Simulation summary

calcium vanadium oxide (Ca2V2O7) in P-1, #2, (001) in-plane biaxial strain of +2%, no out-of-plane cell relaxation by r²SCAN -> energy relative to the unstrained structure 6.788 meV per atom, average in-plane stress (σxx + σyy)/2 (tensile > 0) 3.972 GPa
CaHgO2 in P63/mmc by rVV10 -> electron band mass 0.54 mₑ
W2PtIr intermetallic in Amm2, #38 by GGA-PBEsol -> formation enthalpy -0.2 eV per atom
Hg2SSe in P-4m2, #115, in the unit cell of Cd2SSe by DFT-LDA (remark: without LO-TO splitting) -> maximum zone-center phonon frequency (no LO-TO splitting) 271 cm⁻¹
In2BiSbS2 in Cm, -3% uniaxial strain along [010], other dimensions held by HSE06+D3(BJ) -> calculated Eg (direct) 1.105 eV, energy relative to the unstrained structure 6.418 meV per atom, uniaxial stress (+ tensile, − compressive) -2.588 GPa
hafnium zirconium oxide (Hf3ZrO8) in P2/m, #10 by r²SCAN -> atomic volume 13 Å3/atom
lanthanum copper oxide (LaCuO2) in P63/mmc, #194 by r²SCAN -> static dielectric constant 12
gallium aluminum antimonide (GaAlSb2) in R3m, #160, +2.4% biaxial strain parallel to (0001) by WC -> energy relative to the unstrained structure 10.78 meV per atom, average in-plane stress (σxx + σyy)/2 (tensile > 0) 2.518 GPa
L21 Zn2AgAu by r²SCAN -> atomic volume 15 Å3/atom [experiment: volume = 15.60 Å³/atom (diffraction)]
TiPtAu intermetallic in I4mm, #107 by MACE-MPA-0 (machine-learned potential) -> B0 177 GPa
PtNi5 intermetallic in P-6m2, #187 by HSEsol -> net magnetic moment μ 0.9 μB/atom
Cd3Se2Te in P3m1, #156, -1.5% biaxial strain parallel to (0001) by WC -> energy relative to the unstrained structure 3.136 meV per atom, average in-plane stress (σxx + σyy)/2 (tensile > 0) -1.168 GPa
cadmium tin sulfide (CdSnS2) in P4/mmm, #123 by rVV10 -> formation enthalpy -0.6 eV per atom
L11 CuPt, +3% biaxial strain parallel to (11-20) by MS1 -> electronic DOS in a window of about ±0.2 eV centered on the Fermi energy 0.437 states/eV per atom, average vF 7.441 10⁵ m/s, energy relative to the unstrained structure 26.66 meV per atom, average in-plane stress (σxx + σyy)/2 (tensile > 0) 11.71 GPa
cadmium mercury sulfide (CdHgS2) in I-42d, #122 by r²SCAN -> density 6.091 g/cm³, average nearest-neighbour interatomic distance 2.550 Å, a-axis lattice constant 5.897 Å, unit cell dimension c 11.83 Å, mean bond length between the Cd site and its 4 nearest neighbours 2.544 Å
magnesium zinc selenide (MgZnSe2) in P-4m2, #115, applied [100]–[001] shear of +2.25% by DD-r2SCANH -> calculated bandgap 3.4 eV
BaAgZnIn in R3m by r²SCAN -> lowest zone-center optical phonon frequency (negative if imaginary) 59.72 cm⁻¹
mercury zinc selenide (HgZn3Se4) in P-43m, #215, in the unit cell of HgZn3S4 by HSE -> calculated Eg (direct) 2.095 eV
Hg2Cd2Mg2TeS5 in C2, #5, +3% uniaxial strain parallel to [010] by r²SCAN -> calculated Eg (direct) 1.061 eV
Y2CN2O2 in P63/mmc, #194, +2.25% uniaxial strain parallel to [0001] by r²SCAN -> mean transverse strain ε_trans -0.670 %
Pt5InGa in P4/mmm by TM -> calculated bandgap 0.0 eV
BiAlScLiO6 in R3, #146, -1.5% uniaxial strain parallel to [1-100] by DD-r2SCANH -> calculated bandgap 3.5 eV
Sc2InAlN4 in R-3m by mBJ -> hole effective mass (harmonic mean over directions) 0.747 mₑ
GdScO3 in Pnma, +2% uniaxial strain along [100] by GGA-PBEsol -> largest on-site spin moment 6.850 Bohr magnetons, energy relative to the unstrained structure 3.583 meV per atom, uniaxial stress (+ tensile, − compressive) 4.692 GPa
CSe2 in Cmce, #64, P = 6 GPa by HSE06+D3 -> unit cell dimension c 8.633 Å, density 4.452 g/cm³, average nearest-neighbour interatomic distance 1.684 Å, smallest first-neighbour distance of carbon 1.684 Å, maximum distance from C to its first-shell neighbors 1.684 Å, volume change -36.12 %
WPdPt intermetallic in Cmcm, #63, in the unit cell of WPdNi by r²SCAN -> electronic DOS in a window of about ±0.2 eV centered on the Fermi energy 0.524 states/eV per atom
MgMnCo2 in P4/mmm, -0.75% biaxial strain in the (001) plane by r²SCAN (remark: without LO-TO splitting) -> maximum zone-center phonon frequency (no LO-TO splitting) 296 cm⁻¹
Ta2Mo3 intermetallic in R-3m, #166 by r2SCAN+SOC -> formation enthalpy -0.2 eV per atom
palladium zinc nitride (PdZn3N) in Pm-3m, #221 by HSE -> B0 118 GPa
Hf2V3Pt intermetallic in R-3m, #166, -0.75% uniaxial strain parallel to [0001] by HSEsol+SOC -> calculated bandgap 0.0 eV
Al2Mg2S3Te2 in P-3m1, #164 by r2SCAN+D3(BJ) -> calculated bandgap 2.6 eV
barium cobalt platinum phosphide (BaCoPtP2) in I-4m2, #119, in the unit cell of BaCoNiP2 by vdW-DF2 -> net magnetic moment μ 0.3 μB/atom